{"formula": "SnSi5Ge6", "sg": "Pm", "xc": "r2SCAN", "unit-cell parameter a [Å]": 6.907, "unit cell dimension b [Å]": 3.984, "c lattice constant [Å]": 9.767, "D_calc [g/cm³]": 4.293, "average nearest-neighbor distance ⟨dNN⟩ [Å]": 2.410, "∠(a, c) of the conventional cell [deg]": 90.06}
{"formula": "WMoO6", "sg": "Amm2", "case": "+1.5% uniaxial strain along [010]", "xc": "PBE", "unit-cell parameter a [Å]": 7.427, "unit cell dimension b [Å]": 5.643, "c lattice constant [Å]": 5.568, "D_calc [g/cm³]": 5.348, "average nearest-neighbor distance ⟨dNN⟩ [Å]": 1.798, "minimum first-shell distance around Mo [Å]": 1.739}
{"formula": "lithium iron(III) pyrophosphate (LiFeP2O7)", "sg": "P21", "case": "-3% biaxial strain in the (001) plane", "xc": "PBEsol", "unit-cell parameter a [Å]": 4.715, "unit cell dimension b [Å]": 7.869, "c lattice constant [Å]": 7.133, "D_calc [g/cm³]": 3.156, "average nearest-neighbor distance ⟨dNN⟩ [Å]": 1.603, "minimum first-shell distance around O [Å]": 1.518, "experiment": "LiFeP2O7 (P21): a = 4.809, b = 8.057, c = 6.928 Å (neutron powder diffraction, on the paper's own axes)"}
{"formula": "Co23B3C3", "sg": "R3m", "xc": "PBE", "unit-cell parameter a [Å]": 7.321, "c lattice constant [Å]": 17.93}
{"formula": "Mn21Al2B6", "sg": "Fm-3m", "xc": "PBE", "unit-cell parameter a [Å]": 10.58}
{"formula": "epsilon-InSe", "sg": "P-6m2", "case": "-1.6% biaxial strain in the (0001) plane", "xc": "PBE+D3(BJ)", "unit-cell parameter a [Å]": 3.973, "c lattice constant [Å]": 16.82, "D_calc [g/cm³]": 5.598, "average nearest-neighbor distance ⟨dNN⟩ [Å]": 2.647, "minimum first-shell distance around In [Å]": 2.647, "longest In bond length in the first coordination shell [Å]": 2.789, "experiment": "unstrained InSe (P-6m2): a = 4.005, c = 16.64 Å (X-ray diffraction); unstrained InSe (phase not stated): density = 5560 kg/m³, or 5.56 g/cm³"}
{"formula": "zincblende SnSi", "case": "-3% biaxial strain in the (111) plane", "xc": "PBEsol", "unit-cell parameter a [Å]": 5.908, "D_calc [g/cm³]": 4.735, "average nearest-neighbor distance ⟨dNN⟩ [Å]": 2.549, "minimum first-shell distance around Sn [Å]": 2.549, "longest Sn bond length in the first coordination shell [Å]": 2.587, "perpendicular strain ε⊥ along the (111) normal [%]": 1.525}
{"formula": "WTa5Cr2N8", "sg": "C2/m", "case": "spins ferromagnetic", "xc": "PBEsol", "unit-cell parameter a [Å]": 9.802, "unit cell dimension b [Å]": 5.731, "c lattice constant [Å]": 5.648, "D_calc [g/cm³]": 13.66, "average nearest-neighbor distance ⟨dNN⟩ [Å]": 2.142, "∠(a, c) of the conventional cell [deg]": 90.06}